DFT results

vacancy-ordered double perovskite Cs$_2$HfCl$_6$ by HSE06@PBE -> computed smallest direct gap 5.813 eV [measured: optical gap 5.6 eV (powder, photoluminescence excitation maximum of the intrinsic 375 nm emission)]
orthorhombic HgPNI$_2$ [Amm2, No. 38], P = 2 GPa by optB88-vdW -> computed smallest direct gap 0.994 eV
trigonal MgHgZnTe$_3$ [P3m1, No. 156], under biaxial strain of -3% in the (0001) plane by PBE0@PBE -> computed smallest direct gap 1.739 eV
rhombohedral Cu$_3$TeS$_3$Cl [R3m, No. 160], under biaxial strain of +1.6% in the (0001) plane by GGA-PBE -> computed smallest direct gap 0.808 eV
rhombohedral Mg$_2$SiGeO$_6$ [R3, No. 146] by B3LYP+D3(BJ) -> computed smallest direct gap 6.669 eV
MgO [Fm-3m], +0.75% uniaxial strain along [110] by GW (G0W0@PBE) -> computed smallest direct gap 6.801 eV [measured: unstrained MgO (magnesia, Fm-3m): band gap 7.8 eV]
CsPbCl$_2$Br perovskite [P4/mmm, No. 123] by SCAN -> computed smallest direct gap 1.874 eV [measured: CsPbCl2Br (alloy, Pnma): band gap 2.88 eV]
orthorhombic SnHfSi$_2$O$_8$ [Imm2, No. 44], (001) plane strained biaxially by +1.6%, remaining dimensions unchanged by GLLB-SC -> computed smallest direct gap 5.359 eV
rutile (TiO$_2$) by LDA (VWN) -> computed smallest direct gap 1.833 eV [measured: smallest direct gap 3.2 eV (rutile)]
tetragonal HfSn$_3$O$_6$ [P4/mmm, No. 123] by r²SCAN -> computed smallest direct gap 2.194 eV
cristobalite-type GeO$_2$ [P4$_1$2$_1$2, No. 92] by HSE06@PBE -> computed smallest direct gap 5.101 eV [measured: GeO2 (rutile, P42/mnm): band gap 4.6 eV (single crystal, spectroscopic ellipsometry)]
ZrTiS2Se2, sheet by HSE (remark: doubtful: the step to a band edge, which was taken from another method's bands, may not hold here) -> computed smallest direct gap 0.773 eV
monoclinic MgCd$_2$ZnO$_4$ [Pm, No. 6] by PBEsol+D3(BJ) -> computed smallest direct gap 0.421 eV
monoclinic ordered Sn$_{0.5}$Ge$_{0.5}$O$_2$ [Cc, No. 9] by r2SCAN+rVV10 -> computed smallest direct gap 3.275 eV
trigonal Mg$_2$Cd$_2$Se$_3$Te [P3m1, No. 156], under biaxial strain of +3.6% in the (0001) plane by GGA-PBEsol -> computed smallest direct gap 0.847 eV
SrTi2SnO6 [P4/mmm], at 3 GPa by AM05 -> computed smallest direct gap 1.539 eV
Sr2ZnN2 [I4/mmm], +2% biaxial strain in the (100) plane by HSE06@PBE -> computed smallest direct gap 1.575 eV
tetragonal ordered Hf$_{0.5}$Zr$_{0.5}$O$_2$ [P$\bar{4}$m2, No. 115] by r²SCAN -> computed smallest direct gap 4.870 eV
hexagonal ordered Sn$_{0.5}$Si$_{0.5}$C [P6$_3$mc, No. 186] by HSE -> computed smallest direct gap 3.092 eV
Mg4SnGeSi2N8 [P1] by HSE06@PBE -> computed smallest direct gap 4.197 eV
BiSbSe3, sheet by HSE06@PBE -> computed smallest direct gap 1.491 eV
Sc3In2N5 [I4/mmm] by GGA-PBEsol -> computed smallest direct gap 0.271 eV
orthorhombic MgZn$_2$S$_3$ [Pmm2, No. 25] by r²SCAN -> computed smallest direct gap 3.002 eV
tetragonal Ba$_2$ZnN$_2$ [I4/mmm, No. 139], (100) plane strained biaxially by -3%, remaining dimensions unchanged by r²SCAN -> computed smallest direct gap 0.369 eV